DFT results

According to r²SCAN, As substituting for S (next to 1 Pt and 2 Sn) in a sheet of SnPt2S6 (1 in 18) (remark: doubtful) has a net spin magnetic moment per cell of 1 μB and a largest on-site spin moment of 0.257 μB.

According to GGA-PBEsol, tetragonal LiMnPO4 (I-4) has a cell volume per atom of 12.4 Å³/atom. Experimentally, LiMnPO4 (Pnma) has a volume of 10.81 Å³/atom (diffraction).

According to HSE06@PBE, the (11-20) surface of wurtzite ZnTe (P63mc) (4.3 Å film) has an electron affinity χ of 2.54 eV. When ZnTe (zincblende, F-43m) is measured, the electron affinity is 3.53 eV (300 K).

According to GGA-PBE, the (010) surface plane of orthorhombic W4Mo (Fmmm) (6.7 Å film) has a mean density of states in a window of roughly ±0.2 eV centred on E_F of 0.922 states/eV per atom.

At the GGA-PBE level, orthorhombic MoCrO4 (Cmmm) (remark: not the ground state) shows a mean density of states in a window of roughly ±0.2 eV centred on E_F of 0.275 states/eV per atom, a spin polarization P close to the Fermi level of 39.89 % and a largest on-site spin moment of 2.660 μB.

At the rev-vdW-DF2 level, rhombohedral PbSnSeTe (R3m) shows a theoretical maximum bandgap in the neighbourhood of the Fermi energy of 0.237 eV and a theoretical HOMO-LUMO gap of 0.237 eV.

At the SevenNet-0 (machine-learned potential) level, Sn substituting for Bi in Li6SbBi (R-3m) (under -0.5% of biaxial strain in the (0001) plane ({111} on the underlying cubic axes), 1 in 4) shows a substitutional energy of 0.57 eV.

At the GGA-PBEsol level, CoPtAgAl (F-43m) shows a cell volume per atom of 13.9 Å³/atom.

At the rev-vdW-DF2 level, monoclinic SnGeS2 (P21/m) shows a lattice parameter a of 4.305 Å, a unit-cell edge length b of 3.857 Å, a unit-cell edge length c of 11.02 Å, a crystallographic density D_x of 4.636 g/cm^3, an average nearest-neighbor distance ⟨d_NN⟩ of 2.520 Å and a lattice parameter β (conventional cell) of 90.31 °.

At the GGA-PBEsol level, the (110) surface plane of tetragonal AlCu (P4/mmm) (18.0 Å film) shows an average nearest-neighbor distance ⟨d_NN⟩ of 2.562 Å, a separation of the film's two opposite outermost atomic planes of 16.36 Å and a minimum interatomic distance of 2.509 Å.

According to LDA, the neutral H interstitial in hexagonal MgSc7 (P-6m2) (24-atom cell, Sc-rich) has a formation energy E_f of -1.05 eV.

At the LDA level, the (001) surface of rock-salt LuBi (Fm-3m) (12.3 Å film) shows a mean density of states in a window of roughly ±0.2 eV centred on E_F of 0.135 states/eV per atom.

According to GGA-PBE, the (100) surface plane of VO2(R) (4.5 Å film) has a mean density of states in a window of roughly ±0.2 eV centred on E_F of 0.384 states/eV per atom, a spin polarization P close to the Fermi level of 99.87 % and a largest on-site spin moment of 1.029 μB.

According to LDA, orthorhombic AlGaNP (Pmn21) has an energy of mixing ΔE_mix (reference states: Ga2NP and Al2NP, both in space group Pmn21) of 67.88 meV/atom.

At the rev-vdW-DF2 level, a neutral vacancy on the Pt sublattice in moncheite (PtTe2) (27-atom cell, Te-rich) (remark: doubtful: it includes the strain energy of another functional's geometry) shows a formation energy E_f of 0.58 eV.

At the GGA-PBEsol level, Si-site Sb in rhombohedral Ge3Si3N8 (R-3m) (1 in 6) shows a lattice parameter a of 5.721 Å, a unit-cell edge length c of 14.14 Å, an average nearest-neighbor distance at the 6-coordinate dopant site of 2.066 Å and a relative variation of the volume per atom of 5.517 %.

At the GGA-PBEsol level, the (111) surface plane of cubic Rb2SbCl6 (Fm-3m) (5.8 Å film) shows an average nearest-neighbor distance ⟨d_NN⟩ of 2.702 Å, a separation of the film's two opposite outermost atomic planes of 2.852 Å and a minimum interatomic distance of 2.517 Å.

According to rev-vdW-DF2, monoclinic AgCrP2Se6 (C2) has an electron effective mass m* of 0.83 m0.

At the PBE+D3(BJ) level, a slab model of the (0001) surface of K (about 8 Å thick, with Cs for the outermost K) shows a WF of 2.13 eV.

According to optB88-vdW, monoclinic MoAs2 (C2/m) (remark: doubtful: it includes the strain energy of another functional's geometry) has an E_f of -0.18 eV per atom.

According to LDA, hexagonal Ti3C2Ge (P63/mmc) has a mean density of states in a window of roughly ±0.4 eV centred on E_F of 0.318 states/eV per atom.

According to GGA-PBE, the (11-20) surface plane of trigonal Sr2H3I (P-3m1) (4.2 Å film) has a theoretical lowest direct band-gap energy E_dir of 3.080 eV.

According to GGA-PBEsol, O-site F in cubic Ag2O (Pn-3m) (1 in 8) (remark: doubtful) has a substitutional energy of -0.06 eV.

According to HSE06, an atomically thin sheet of MnP2GeSe6 has an ionization potential (IP) of 5.92 eV.

At the LDA level, a neutral vacancy on the Al sublattice in CuAu-ordered GaAlAs2 (P-4m2) (32-atom cell, from the pure elements) shows a formation energy E_f of 4.00 eV.

At the optB88-vdW level, the (010) surface of Ta2AsP (Imm2) (10.1 Å film) (remark: doubtful: it includes the strain energy of another functional's geometry) shows a γ_surf of 2.68 J m⁻².

According to GGA-PBEsol, Ti2SnGeO8 (Immm) has an average distance between Ge and its 6 nearest neighbours of 1.922 Å.

At the PBE0@PBE level, a neutral vacancy on the N sublattice (next to 2 Ge and 1 Si) in triclinic GeSiN2O (P1) (30-atom cell) shows a theoretical HOMO-LUMO gap of 2.048 eV, a net spin magnetic moment per cell of 1 μB and a largest on-site spin moment of 0.179 μB.

According to HSE06@PBE, monoclinic BiSbSeTe2 (Pm) has a theoretical lowest direct band-gap energy E_dir of 0.453 eV.

At the GGA-PBE level, a neutral Nb-on-Hf antisite (site 3 of 4) in trigonal Hf4ZrNbN6 (P3m1) (36-atom cell) shows a mean density of states in a window of roughly ±0.4 eV centred on E_F of 0.328 states/eV per atom.

At the LDA level, Si substituting for Ga in In2GaAlAs4 (R3m) (1 in 4) (remark: doubtful: it includes the strain energy of another functional's geometry) shows a substitutional energy of 1.20 eV.

At the WC level, orthorhombic Pd2Au (Cmcm) shows a mean density of states in a window of roughly ±0.2 eV centred on E_F of 1.243 states/eV per atom.